First-principles data

compound & space group & observed & method & volume [Å³/atom] \\
\hline
Ba$_3$SrGa$_3$Al$_3$O$_{12}$Te & R3 & - & r2SCAN & 19.6 \\
CO$_2$ (carbon dioxide) & Pa$\bar{3}$ & volume 14.82 Å³/atom (150 K, diffraction) & rev-vdW-DF2 & 14.7 \\